Simulation summary

Compound; Space group; System; Functional; Remark; Result; observed
AlGaNiRu; Pmmm, orthorhombic; neutral vacant Ga site (Va_{Ga}), simulation box of 32 atoms; r2SCAN+rVV10; -; density of states N(E) averaged over approximately EF ± 0.4 eV 0.245 states/eV per atom; -
ordered LaAs0.5Sb0.5 (11-20) surface; P6_3/mmc, hexagonal; d_slab = 11.0 Å; HSE06; -; EA 3.53 eV; -
Li2MnTeO6; C2; neutral Li interstitial, 30-atom cell; mBEEF; -; "total magnetic moment per cell 8 μ_B; maximum site-projected spin moment 2.627 μ_B"; -
SrTiO3 (strontium titanium trioxide); R3m, rhombohedral; -; LDA; -; me* 0.52 m_e; SrTiO3 (Pm-3m): electron mass = 1.5 mₑ (a cyclotron mass, at a low temperature, by quantum oscillations, on electron-doped single crystals)
ordered MoAs0.5P0.5; P-6m2, hexagonal; W substituting for Mo (W_{Mo}), 1 in every 18 substituted; HSE06; doubtful: it includes the strain energy of another functional's geometry; substitution energy E_sub 0.63 eV; -
Sn6Sb2TeSe3; P-1; -; HSE06; -; density of states N(E) averaged over approximately EF ± 0.4 eV 0.403 states/eV per atom; -
RhTeBr; P21/m; -; rVV10; doubtful: the gap is so narrow that the bands may be inverted; directional harmonic mean hole mass ⟨1/mh*⟩⁻¹ 0.705 m_e; -
AlAgMg6; I4/mmm, tetragonal; -; HSE06; doubtful: it includes the strain energy of another functional's geometry; E_form -0.02 eV per atom; -